formula  symmetry  case  experiment  method  remark  calculated direct gap Eg,dir [eV]
Mg₂CaCl₆  C2/m  ultrathin sheet, 1-layer slab  -  PBE+D3(BJ)  -  5.559
InSc₂N₃  P3m1  (11-20) slab, 3.4 Å slab  -  DFT-PBE  -  1.697
YLuSe₂F₂  R-3m  (11-20) slab, 8.1 Å slab  -  DFT-PBE  -  2.403
HfTiO4  P21212  -  -  HSEsol  -  4.325
Sn₃ZnO₄  Pmm2  ultrathin sheet, 1-layer slab  -  HSE06@PBE  -  3.486
ordered AlP₀.₇₅As₀.₂₅  Cm  (010) slab, 3.9 Å slab  -  DFT-PBEsol  -  2.223
CsTlClI  P4mm  (110) slab, 3.5 Å slab  -  DFT-PBE  -  2.892
Si (silicon)  C2/m  -  Si (Fd-3m): smallest direct gap 3.4 eV (300 K)  HSE06@PBE  -  1.067
Bi₂Sb₄Se₂Te₇  Cm  -  -  PBE+D3(BJ)  doubtful: the gap is so narrow that the bands may be crossed or inverted  0.048
Li₃Sb (lithium antimonide)  Pm-3m  (111) slab, 4.7 Å slab  Li3Sb (Fm-3m): smallest direct gap 3.1 eV (film, optical)  DFT (LDA)  doubtful: the gap is so narrow that the bands may be crossed or inverted  0.935
Cd₂ZnS₂Se  I-4m2  -  -  r²SCAN+D4  -  1.491
ordered Sn₀.₅Ge₀.₅N  Ima2  -  -  SCAN  -  1.743
B1 rubidium fluoride  -  (001) slab, 16.8 Å slab  bulk RbF (Fm-3m): band gap 10.3 eV  HSE06@PBE  -  6.874
ordered Zr₀.₅Ti₀.₅O₂  P2/c  (001) slab, 10.3 Å slab  bulk Zr0.5Ti0.5O2 (alloy, Pbcn): band gap 3.65 eV (diffuse reflectance at room temperature)  HSEsol  -  3.777
PbS (lead sulphide)  P6₃mc  -  PbS (rocksalt, Fm-3m): smallest direct gap 0.41 eV (300 K)  DFT-PBEsol  doubtful: the gap is so narrow that the bands may be crossed or inverted  0.489
Li₂GeO₃ (lithium metagermanate)  Cmc2₁  (110) slab, 9.5 Å slab  bulk Li2GeO3 (Cmc21): optical gap 6.0 eV  DFT-PBE  -  3.591
wurtzite SiGe  P63mc  (10-10) surface, 6.8 Å film, hydrogen-capped  -  PBE0@PBE  -  2.337
Al₂GeSiO₇  Cm  -  -  PBE0@PBE  -  6.473
LiI (lithium iodide)  -  (001)-oriented film, approximately 15 Å thick  -  r²SCAN+rVV10  -  5.085
B₃AlP₂As₂  Cm  (010) slab, 8.5 Å slab  -  HSE06+D3(BJ)  -  1.175
InGa₂Al₂As₅  Cm  (010) slab, 4.1 Å slab  -  DFT-HSE06  -  2.395
PbSnTe₂  -  (110)-oriented film, ~10 Å slab cut parallel to the {100} planes of the cubic parent structure  -  DFT (LDA)  -  0.216
Ga₃P₂As  P3m1  -  -  HSE06@PBE  -  1.754
InGaSSe  R3m  ultrathin sheet, 1-layer slab  -  HSE03  -  2.057
C (carbon)  Fd-3m  (110) slab, 5.1 Å film with H-terminated surfaces  bulk C (Fd-3m): smallest direct gap 7.3 eV (ultraviolet reflectance with Kramers-Kronig analysis)  rSCAN  -  2.749
ZnSnO₃ (zinc metastannate)  C2/m  (100) slab, 19.0 Å slab  bulk ZnSnO3 (R-3): optical gap 3.7 eV (at an unstated temperature, by optical absorption)  HSE06@PBE  -  2.259
ordered Ga₀.₅Al₀.₅N  R3m  (11-20) slab, 9.4 Å slab  -  DFT-PBEsol  -  2.156
Pt2GeCO2  Pc  (010) surface, 10.8 Å film  -  DFT-PBE  -  0.693
InP (indium(III) phosphide)  -  (110)-oriented film, about 8 Å thick, with arsenic in place of the outermost phosphorus  -  PBE0@PBE  -  2.438
AgBiS2  R-3m  -  -  DFT-HSE06  -  2.789
ordered Sn₀.₂₅Si₀.₇₅  Fmm2  -  -  rSCAN  -  0.474
In₄AlP₄As  R3m  (11-20) slab, 6.2 Å slab  -  DFT-PBEsol  -  0.665